cubic ordered K0.5Na1.5O in Pn-3m was studied in DFT (PBE), where its V/N equals 17 Å^3/atom.

Within GFN1-xTB (tight binding), altaite (PbTe) is found to have a V/N of 30 Å^3/atom. When PbTe (Fm-3m) is measured, the volume is 33.73 Å³/atom (diffraction).

potarite (PdHg) in P4/mmm was studied in r2SCAN meta-GGA, where its V/N equals 18 Å^3/atom. As measured, it has a volume of 16.95 Å³/atom (diffraction).

tetragonal CuInO2 in I-42d was studied in DFT (PBEsol), where its V/N equals 14 Å^3/atom. As measured, CuInO2 (R-3m) has a volume of 13.60 Å³/atom (diffraction).

tetragonal B2NAs in P-4m2 (-1.5% uniaxial strain along [110]) was studied in revPBE, where its V/N equals 10 Å^3/atom.

Within DFT (PBE), Al2SbP in P3m1 is found to have a V/N of 25 Å^3/atom.

Within DFT (PBEsol), rock-salt LaSb in Fm-3m (-1% biaxial strain in the (001) plane) is found to have a V/N of 33 Å^3/atom. When unstrained LaSb (Fm-3m) is measured, the volume is 34.35 Å³/atom (diffraction).

Within DFT (PBEsol), tetragonal BaCu2O2 in I4/mmm is found to have a V/N of 13 Å^3/atom. In experiments on BaCu2O2 (I41/amd), the volume is 16.48 Å³/atom (diffraction).

Within PBEsol+D3(BJ), c-BP is found to have a V/N of 11 Å^3/atom. As measured, it has a volume of 11.68 Å³/atom (diffraction).

Within PET-OMat-S (machine-learned potential), In2AlP3 in I-4m2 is found to have a V/N of 24 Å^3/atom.

Within DFT (PBEsol), cubic AlAs (-0.5% uniaxial strain along [001]) is found to have a V/N of 23 Å^3/atom. In the lab, unstrained AlAs (F-43m) shows a volume of 22.67 Å³/atom (diffraction).

Within MACE-MPA-0 (machine-learned potential), rocksalt ZrN (at 16 GPa) is found to have a V/N of 12 Å^3/atom. In the lab, ZrN (Fm-3m) at ambient pressure shows a volume of 11.99 Å³/atom (diffraction).

tetragonal Ge2Si in I41/amd (+2% biaxial strain in the (001) plane) was studied in optB86b-vdW, where its V/N equals 23 Å^3/atom.

Within DFT (PBEsol), L10 PdPt in P4/mmm is found to have a V/N of 15 Å^3/atom.

MoCu in P4/nmm was studied in DFT (PBE), where its V/N equals 14 Å^3/atom.

rhombohedral AlCu in R-3m was studied in r2SCAN meta-GGA, where its V/N equals 13 Å^3/atom. When AlCu (C2/m) is measured, the volume is 14.03 Å³/atom (diffraction).

ZnTe in F-43m was studied in DFT (PBEsol), where its V/N equals 28 Å^3/atom. Experiment gives it a volume of 28.22 Å³/atom (diffraction).

tetragonal Ca2ZnN2 in I4/mmm was studied in PET-MAD-S 1.6 (machine-learned potential), where its V/N equals 16 Å^3/atom. As measured, it has a volume of 16.26 Å³/atom (diffraction).

rhombohedral KLaS2 in R-3m was studied in DFT-LDA, where its V/N equals 27 Å^3/atom. Experimentally, it has a volume of 28.79 Å³/atom (300 K, diffraction).

rhombohedral Ba2N in R-3m was studied in DFT (PBEsol), where its V/N equals 33 Å^3/atom. In the lab, it shows a volume of 35.03 Å³/atom (293 K, diffraction).

rocksalt PbSe was studied in PET-OMAD-S (machine-learned potential), where its V/N equals 28 Å^3/atom. When PbSe (Fm-3m) is measured, the volume is 28.67 Å³/atom (298 K, diffraction).

zincblende CdTe in F-43m (+1% biaxial strain in the (001) plane) was studied in DFT (PBE), where its V/N equals 37 Å^3/atom. Experiment gives unstrained CdTe (F-43m) a volume of 34.01 Å³/atom (diffraction).

Within r2SCAN meta-GGA, NaTl-type LiAl (+2% biaxial strain in the (001) plane) is found to have a V/N of 16 Å^3/atom.

antiperovskite K3AuO (at 4.5 GPa) was studied in DFT (PBE), where its V/N equals 26 Å^3/atom. When K3AuO (Pm-3m) at ambient pressure is measured, the volume is 28.78 Å³/atom (diffraction).

Within DFT (PBEsol), tetragonal Ti2CuIn in I4/mmm is found to have a V/N of 16 Å^3/atom.

rhombohedral Al2S3 in R-3c was studied in PET-OMAD-S (machine-learned potential), where its V/N equals 17 Å^3/atom.

Within SevenNet-l3i5 (machine-learned potential), trigonal ordered In0.5Al0.5N in P3m1 is found to have a V/N of 13 Å^3/atom.

tetragonal TiWRuCu in P4mm was studied in r2SCAN+SOC, where its V/N equals 14 Å^3/atom.

Within DFT (PBEsol), AlBP2 in P-4m2 (at 15 GPa) is found to have a V/N of 14 Å^3/atom.

Within PET-MAD-S 1.6 (machine-learned potential), tetragonal TiW3 in P4/mmm is found to have a V/N of 16 Å^3/atom.

Within vdW-DF2, K2S in Fm-3m is found to have a V/N of 34 Å^3/atom. Measurements on it find a volume of 33.65 Å³/atom (diffraction).

Within PET-OMAD-S (machine-learned potential), rutile SnO2 (at 1.5 GPa) is found to have a V/N of 12 Å^3/atom. In the lab, SnO2 (P42/mnm) at ambient pressure shows a volume of 11.92 Å³/atom (diffraction).